- rock-salt RbI (space group Fm-3m): DFT-PBEsol bulk modulus 11 GPa [measured: bulk modulus 10.6 GPa (rocksalt, 293 K)]
- NbTa<sub>2</sub>C<sub>3</sub> (niobium tantalum carbide) (space group I4/mmm, tetragonal): DFT-PBEsol lowest optical-branch frequency at the BZ center (negative for an imaginary mode) 137.0 cm^-1, phonon-limited in-plane resistivity ρ<sub>ab</sub> at 300 K 14.12 uOhm cm, phonon-limited resistivity along the c axis at 300 K 29.93 uOhm cm, electron-phonon coupling parameter 0.630, mean free path of electrons at 300 K 5.702 nm
- MgZn<sub>3</sub>Se<sub>4</sub> (magnesium zinc selenide) (space group I-42m, tetragonal): DFT-PBE hole eff. mass (directional harmonic avg.) 0.271 mₑ
- TiMoN (titanium molybdenum nitride) (space group R3m, rhombohedral): DFT-r2SCAN density of states N(E) averaged over approximately E<sub>F</sub> ± 0.2 eV 0.492 states/eV per atom, mean Fermi speed 4.151 10⁵ m/s, G<sub>VRH</sub> 62.13 GPa, E<sub>VRH</sub> 171.9 GPa, elastic stiffness constant C<sub>11</sub> 413.9 GPa, elastic stiffness constant C<sub>12</sub> 129.5 GPa
- NbMoAlC (space group P-6m2): DFT-PBEsol V/N 13.7 Å^3/atom
- L12 Pt<sub>3</sub>Sn (space group Pm-3m, cubic): r²SCAN+SOC density of states N(E) averaged over approximately E<sub>F</sub> ± 0.2 eV 0.291 states/eV per atom, mean Fermi speed 2.679 10⁵ m/s
- Ba2NH (space group R-3m): DFT-PBE V/N 24.2 Å^3/atom [measured: volume 23.97 Å³/atom (293 K, diffraction)]
- Co-Os-Al compound Co<sub>3</sub>OsAl<sub>4</sub> (space group Im-3m, cubic): DFT-PBEsol ρ 8.253 g/cm^3, average nearest-neighbor distance ⟨d<sub>NN</sub>⟩ 2.494 angstrom, unit-cell parameter a 5.760 angstrom, mean Os–neighbor distance (8 nearest neighbors) 2.494 angstrom, mean Co–neighbor distance (8 nearest neighbors) 2.494 angstrom